Q: What does DFT (PBEsol) give for HfPdSn in Cmcm?
A: The ΔH_f is -0.63 eV per atom.

Q: What does PET-OMAD-S (machine-learned potential) give for BaAu in P63/mmc, hexagonal?
A: The lowest optical phonon frequency at Γ (imaginary shown as negative) is 49.76 cm^-1.

Task: estimate the r²SCAN+rVV10 result for TiPdB in P-3m1.
Answer: ΔH_f -0.77 eV per atom

Q: What does BEEF-vdW give for Ta3Mo2Rh in P4/mmm, tetragonal?
A: The volume per atom is 16.8 Å³/atom.

Task: estimate the r2SCAN meta-GGA result for InSb (indium monoantimonide) (uniaxial strain ε = +1% along [110]) (remark: without LO-TO splitting).
Answer: highest Γ-point phonon frequency 174 cm^-1
In the lab, unstrained InSb (zincblende, F-43m) shows a highest zone-centre phonon of 179.6 cm⁻¹ (300 K, polarized micro-Raman).

Q: What does DFT-LDA give for ordered Si0.5Ge0.5N in Pmn21, orthorhombic?
A: The average electronic part of the relative permittivity is 5.677 and the directionally averaged long-wavelength refractive index is 2.383.

Q: What does GFN1-xTB (tight binding) give for GaAl2BP4 in R3m, rhombohedral?
A: The volume per atom is 19.4 Å³/atom.

Q: What does r2SCAN meta-GGA give for Rb2AsBr5 in I4mm?
A: The ρ_calc is 3.626 g/cc, the mean NN distance is 2.834 angstrom, the lattice constant a is 7.919 angstrom, the c is 9.426 angstrom and the mean interatomic distance between rubidium and its 10 nearest neighbouring atoms is 3.722 angstrom.

Q: What does DFT (PBEsol) give for Cs2NaRhCl6 in Fm-3m?
A: The compression modulus is 24 GPa.

Task: estimate the DFT (PBEsol) result for Ru2Co3 in C2/m, monoclinic.
Answer: lattice constant a 4.477 angstrom, lattice parameter b 2.578 angstrom, c 10.33 angstrom, ρ_calc 10.66 g/cc, mean NN distance 2.491 angstrom and mean interatomic distance between cobalt and its 12 nearest neighbouring atoms 2.532 angstrom

Task: estimate the PET-MAD-S 1.6 (machine-learned potential) result for SnSSe in Cc, monoclinic.
Answer: Tr(κ_L)/3 at 300 K 2.487 W/m-K and average lattice thermal conductivity of the isotopically pure crystal at 300 K 2.537 W/m-K

Q: What does AM05 give for CrAu5 in P2/m, monoclinic (remark: not the ground state)?
A: The calculated VBM–CBM gap is 0.00 eV.